Computed values

[r²SCAN] Mg₂PdAg (space group No. 225): formation energy = -0.46 eV/atom
[r²SCAN] Y₅Ni₁₀Al₂ (space group No. 44): volume = 16.1 Å³/atom
[r²SCAN] La4Mg6IrSn6 (space group Im-3m): volume = 25.0 Å³/atom
[r²SCAN] NiHg2O (space group R3m) (remark: the magnetic order is undecided): largest atomic moment = 1.42 μB, magnetisation = 0.31 T, size of the spin polarisation at Fermi level = 1 %
[r²SCAN] CaBeAlPN4 (space group P31): shear modulus = 135 GPa, Young's modulus = 325 GPa
[r²SCAN] TiAl₂Si (space group No. 139), (110)-oriented surface: surface energy = 1.49 J/m2
[r2SCAN+D4] CdP₂O₆N₂H₆ (space group No. 147): volume = 9.4 Å³/atom
[PBEsol] Cu₃₄Ga₁₁Al₆ (space group No. 160): formation energy = -0.15 eV/atom
[r²SCAN] Ru7RhGe12 (space group P21212): bulk modulus = 179 GPa
[r2SCAN+rVV10] Tl2CN2 (space group I4/mmm): formation energy = 0.24 eV/atom
[RPBE] Th2Co2In (space group P4/mbm), (201) surface: adsorption energy of whole N2 in RPBE = -0.32 eV
[r2SCAN+rVV10] NaIr₂ZnGe₂ (space group No. 129): net magnetic moment = 0.00 μB/atom
[r²SCAN] MgTlAs (space group No. 11): volume = 25.6 Å³/atom
[HSE06] wolframite NiWO₄: calculated band gap = 4.09 eV; vs experiment: optical gap = 3.0 eV (from a Tauc plot that assumes an indirect gap, at room temperature, by optical absorption, on a platelet of compacted powder)
[r²SCAN] Nb₆O (space group No. 51), (301)-oriented surface: surface energy = 2.27 J/m2
[r²SCAN] YCF (space group No. 12): net magnetic moment = 0.00 μB/atom
[r²SCAN] TiTc₂ (space group No. 139): volume = 14.6 Å³/atom
[RPBE] NiZn2 (space group Cmcm), (130) surface (remark: on (130), nearest to Ni and Zn): barrier to splitting gaseous CO2 in RPBE = 1.02 eV, transition-state energy for splitting CO2 in RPBE = 1.02 eV, energy of CO2's fragments side by side in RPBE = 0.52 eV
[r²SCAN] Ti₈MoC₆Sb₂ (space group No. 8): formation energy = -0.81 eV/atom
[r²SCAN] Li₃GdN₂ (space group No. 206): density = 4.72 g/cm³, energy above competing phases = 0 meV/atom, cohesive energy = 3.95 eV/atom
[r²SCAN] Y₄GaTe₃ (space group No. 217), (100)-oriented surface: adsorption energy of whole NH3 in r2SCAN = -1.10 eV
[the study of doping limits (r2SCAN, against HSE06's band edges)] LiMgCdAlTe4 (space group I-4): p-type doping limit above the valence-band top = 0.82 eV, n-type doping limit below the conduction-band bottom = 0.46 eV, lower doping limit = 0.46 eV
[HSE06] phenakite-type Li₂MoO₄: calculated least direct gap = 6.17 eV, calculated band gap with spin-orbit coupling = 6.12 eV, density = 3.04 g/cm³, energy above competing phases = -78 meV/atom; vs experiment: density = 3.03 g/cm³ (single crystal)
[r²SCAN] Rh₂InSb (space group No. 225): net magnetic moment = 0.00 μB/atom
[an estimate of Ce³⁺'s light (PBEsol ΔSCF and a learned potential's force constants, scaled to measurement)] Sr3AlO4F (space group I4/mcm): estimated energy of Ce³⁺'s 5d-4f emission = 3.13 eV
[r2SCAN+U] CaV₂O₄ (space group No. 14): energy of a vacancy of O in a face = 4.90 eV
[r2SCAN+rVV10] BeAu2O4 (space group P4/nmm): volume = 12.1 Å³/atom
[r2SCAN+rVV10] BiIn₂O₃F₃ (space group No. 14): bulk modulus = 107 GPa
[DD-r2SCANH with spin-orbit coupling] TlGa₂(BO₃)₃ (space group No. 190): excess of the least direct gap over the band gap by DD-r2SCANH = 0.35 eV
[r2SCAN+rVV10] chalcopyrite AgGaTe₂: formation energy = -0.30 eV/atom; vs experiment: formation enthalpy = -119.6 kJ/mol (298 K, EMF)
[r²SCAN] Ca3GaO (space group Pm-3m), no spin: formation energy = -1.51 eV/atom
[r2SCAN+rVV10] Cu3AuI4 (space group P-43m): net magnetic moment = 0.00 μB/atom